First-principles data

gaseous GaEt2, name: diethylgallium
functional: ωB97M-V//ωB97X-D3(BJ)
energy change on structural relaxation of the cation after vertical ionization: -1.08 eV
negative-ion energy change on relaxing from the neutral's geometry: -0.33 eV

self-trapped holes (a peroxide at charge +2) in amorphous Ga-Zn oxide (Ga:Zn = 1:2), on atoms within a few Å of an O site at the top of the valence band, originally bonded to Zn at 1.89 Å, Zn at 1.94 Å, Zn at 1.96 Å, Zn at 1.97 Å, Fermi level at the conduction band minimum, against the perfect film
functional: DFT-HSE06
remark: a learned potential made the glass; not checked against measurements, and a related check on crystals missed; one site in one model
formation energy at charge +2: 4.91 eV

loss of one I atom from adsorbed SiF2I2 to the surface, forming SiF2I* and I*, on Si-terminated NiSi2(111)
functional: harmonic transition-state theory on RPBE//rev-vdW-DF2
remark: the reactant is unbound in this method, so this means little
log10 of the forward rate coefficient in s⁻¹ at 200 °C: 7.5
log10 of the forward rate coefficient in s⁻¹ at 300 °C: 8.4
log10 of the forward rate coefficient in s⁻¹ at 400 °C: 9.0

cubic Si (Fd-3m), S_Si at the (111) intrinsic stacking fault, defect charge of 0
functional: PBEsol on rescaled r²SCAN geometries (VASP)
remark: not checked against measurements
segregation energy at the site closest to the fault plane (negative = bound): -0.170 eV

methylated amorphous SiO2 (a model of SiOCH), with 2.8 Si-CH3 and 1.4 OH per nm², reaction O-H* + HfCp2Me2 → O-Hf(C5H5)Me2* + CpH (HfCp2Me2 = bis(cyclopentadienyl)dimethylhafnium), 1.45 nm² cell, gas at 10 Pa
functional: transition-state theory on optB88-vdW//r²SCAN+rVV10
remark: r2SCAN+rVV10 missed its lab check on sticking probabilities; one patch of a glass that a learned potential made; the slab may have a lower form; with estimated vibrations
log10 of the net rate per site in s⁻¹ at 150 °C, ignoring competing reactions: -5.1
log10 of the net rate per site in s⁻¹ at 250 °C, ignoring competing reactions: -4.7
log10 of the net rate per site in s⁻¹ at 350 °C, ignoring competing reactions: -4.4
log10 of the net rate per site in s⁻¹ at 450 °C, ignoring competing reactions: -4.2

the gas-phase dissociative ionization e⁻ + FeCl2(CO)4 → FeCl2(CO)3⁺ + CO + 2 e⁻
functional: PBE0-D3(BJ)//ωB97X-D3(BJ)
remark: not checked against measurements; a ground state's spin is unsure
thermodynamic energy threshold E_thr at 0 K: 9.36 eV

Mg-substituted rutile TiO2 (8-f.u. supercell, 1 Mg_Ti, 1 oxygen vacancy), (101) epilayer commensurately strained on IrO2, most stable atomic arrangement identified, sp. gr. P1
functional: r²SCAN+rVV10
remark: not checked against measurements; for one orientation of the dopants
Ti effective coordination number: 5.5
maximum displacement d_max of Ti from its ideal site: 0.39 angstrom
maximum displacement d_max of O from its ideal site: 0.19 angstrom

beta-Ga2O3 (C2/m) containing 1.6×10²¹ boron atoms per cubic centimeter in place of 4.17% of its gallium atoms, periodic neutral impurity centers of C_1h symmetry, 4 O in the first coordination shell, pristine r2SCAN lattice vectors, non-SOC calculation
functional: TASK on r²SCAN geometries
remark: not checked against measurements; another form is close in energy, and other methods may prefer it
calculated centre of gravity of the impurity band in the band gap above the top of the valence band: 0.16 eV
calculated bottom of the impurity band in the band gap, measured from the valence band maximum: 0.08 eV
calculated in-gap impurity band top (VBM = 0): 0.18 eV
fractional occupation of the impurity band in the band gap: 100 %
B contribution to the impurity band in the band gap: 0.0 %
percentage of the dopant-induced band in the gap residing on the atoms next to boron: 59 %

neutral H atom interacting with a neutral Ti atom in vacuum, lowest electronic state found, head-on collision, vs. center-of-mass energy
functional: scalar-relativistic MP2
remark: not checked against measurements
distance of closest approach r_0 at E = 1000 eV: 0.1412 angstrom
distance of closest approach r_0 at E = 3000 eV: 0.0678 angstrom

H_i in a melt-quenched a-InGaZnO4 model, dT/dt = -3 K/ps during the quench, structure 2, 168 atoms per cell, E_F = E_C, μ = ½E(H2)
functional: HISS
remark: a learned potential made the glass; the activation energy is too high, to judge by measurements; the highest saddle's energy is only estimated
formation energy of the most stable site plus percolation barrier for migration, charge +1: 0.89 eV

gas-phase dissociation MoCl4(PMe3) → MoCl3(PMe3) + Cl
functional: PBE0-D3(BJ)//ωB97X-D3(BJ)
remark: not checked against measurements; a ground state's spin is unsure
bond strength (BDE, 0 K): 3.39 eV

Al3Sc growth by thermal ALD from scandium acetylacetonate, Sc(acac)3, and then AlH(CH3)2 on Al3Sc(111) with Al/Sc termination, doses: 10 Pa for 2 s then 100 Pa for 10 s, with 5 s purges, acac: acetylacetonate
functional: a mean-field microkinetic model on RPBE//rev-vdW-DF2 (worse than guessing on published processes)
remark: this model missed its lab check; the model has no sink for the precursor's carbon, so any that stays limits growth; no growth of Al3Sc; that may be false, as this functional puts deposition too far uphill
net Al GPC at 100 °C: 0.00 atoms/nm²
net Sc GPC at 100 °C: 0.00 atoms/nm²

Bi-substituted polar orthorhombic HfO2 with Bi on 12.5% of cation sites and 3.12% of the O sites vacant to compensate it, zero stress, one Hf28Bi4O62 SQS supercell, coherent switching path through the t-phase
functional: HSE06 on r²SCAN+rVV10 geometries
calculated band gap E_g (at the transition state): 3.30 eV

wurtzite GaN with Sc on 25% of the cation sites, (0001) film at +1% biaxial strain, one quasi-random Ga36Sc12N48 cell
functional: DFT-r2SCAN
remark: not checked against measurements
electromechanical coupling factor kt²: 9.2 %

HF-induced splitting of the Si–N bond in a water-solvated silicon nitride cluster (Si(NHSiH3)F2-NHSiH3), associative pathway, 3 additional explicit waters, etchant concentration 1 mol/L
functional: B3LYP-D4/C-PCM
remark: this method missed its lab check; ωB97M-V's Si-N barriers are far below those from measured etch rates
Gibbs free energy rise ΔG (25 °C, between the two barrier-defining points of ωB97M-V): 45.6 kJ mol⁻¹

gas-phase reaction BiH2Cl → BiH + HCl
functional: ωB97M-V//PBE0-D3(BJ)
remark: not checked against measurements; spin-orbit coupling is treated only roughly
ΔrH(298 K): 70.5 kJ mol⁻¹
reaction Gibbs free energy at 298 K and 1 bar: 37 kJ mol⁻¹
reaction Gibbs free energy at 500 K and 1 bar: 14 kJ mol⁻¹
reaction Gibbs free energy at 700 K and 1 bar: -9 kJ mol⁻¹

clean Cu(111) surface, reaction Ru(tmm)(CO)3 → Ru(CO)3* + tmm* (Ru(tmm)(CO)3 = tricarbonyl(trimethylenemethane)ruthenium) at a full inhibitor layer of 1-octanethiol (bound by OctSH → C8H17S* + ½ H2; 6.1 per nm²), less one molecule per cell,, A = 1.48 nm², P = 10 Pa
functional: transition-state theory on rev-vdW-DF2//r²SCAN+rVV10
remark: not checked against measurements; from a constrained structure, not a true saddle; the final products' energy is unknown; the inhibitors move aside, over an unknown barrier; with estimated vibrations
log10 of the net rate per site in s⁻¹ at 150 °C, ignoring competing reactions: -39.1
log10 of the net rate per site in s⁻¹ at 250 °C, ignoring competing reactions: -31.7
log10 of the net rate per site in s⁻¹ at 350 °C, ignoring competing reactions: -26.6

gaseous V(OH)4, name: tetrahydroxovanadium
functional: B2GP-PLYP-D3(BJ)//ωB97X-D3(BJ)
remark: not checked against measurements
vertical ionization energy: 8.05 eV
adiabatic IP: 7.51 eV
electron affinity at the fixed neutral geometry: 0.38 eV
EA_adiab: 1.30 eV
VDE of the anion: 2.03 eV

B2 RuAl (Pm-3m)
functional: r²SCAN+rVV10//rev-vdW-DF2
formation energy per atom: -0.70 eV/atom
experiment: formation enthalpy = -109 kJ/mol (calorimetry)

bare TiN(100), bis(cyclopentadienyl)ruthenium adsorbed, 1.16 nm² cell
functional: transition-state theory on r²SCAN+rVV10
remark: not checked against measurements
Arrhenius activation energy of molecular desorption at 250 °C: 0.66 eV
log10 of the pre-exponential factor for molecular desorption in s⁻¹ at 250 °C: 15.9
lg(k_des/s⁻¹), molecular desorption, T = 150 °C: 8.0
lg(k_des/s⁻¹), molecular desorption, T = 250 °C: 9.5
lg(k_des/s⁻¹), molecular desorption, T = 350 °C: 10.5
lg(k_des/s⁻¹), molecular desorption, T = 450 °C: 11.2

4H-CSi, defect pair of H at an interstitial site and a C antisite on the Si site (H_i–C_Si), Si_h site, net magnetic moment 0 μB at q = +1 and 1 μB at q = 0, not the lowest-energy form but a metastable one at q = +1
functional: HISS
remark: such values missed their lab check
E_em for electron capture at q = +1 (vertical, if radiative): 1.68 eV
vertical excitation energy from the defect level to the CBM, initial charge state 0: 2.43 eV
classical (Franck-Condon) emission energy for radiative hole capture at charge 0: 1.25 eV
vertical absorption energy for exciting a valence band electron to the defect at charge +1: 2.00 eV

gaseous ReF6
functional: ωB97X-D3(BJ)
electric dipole magnitude: 0.00 D

OH-terminated amorphous Al2O3 (7.2 OH nm⁻²), reaction O-H* + MoCl5 → O-MoCl4* + HCl at a full inhibitor layer of acetylacetone (enol) (bound by Hacac + OH* → C5H7O2* + H2O; 3.6 per nm²), A = 1.11 nm², P = 10 Pa
functional: transition-state theory on HSE06-D3(BJ)//r²SCAN+rVV10
remark: not checked against measurements; a surface atom is drawn up, over an unknown barrier; an unconfirmed saddle; one patch of a glass that a learned potential made; the adsorbed precursor is ionized, so this holds only at about one per cell; the slab has a lower form; with estimated vibrations
Arrhenius activation energy of the reaction from the adsorbed state at 400 °C: 2.00 eV
log10 of the forward rate constant from the adsorbed state (s⁻¹) at 400 °C: -4.7

clean Ru(0001) surface, reaction Hf(OtBu)4 → Hf(OtBu)3* + OtBu* (Hf(OtBu)4 = tetrakis(tert-butoxo)hafnium) at a full inhibitor layer of ethanol (bound by EtOH → C2H5O* + ½ H2; 5.7 per nm²), less one molecule per cell,, A = 1.57 nm² per cell
functional: rev-vdW-DF2//r²SCAN+rVV10
remark: not checked against measurements; from a constrained structure, not a true saddle; the inhibitors move aside, over an unknown barrier
E_TS relative to the separated reactants: 2.92 eV
activation energy E_a referenced to the adsorbed state: 3.67 eV
inhibitor-induced shift in transition-state energy (inhibited minus uninhibited surface, each at its best site): 4.58 eV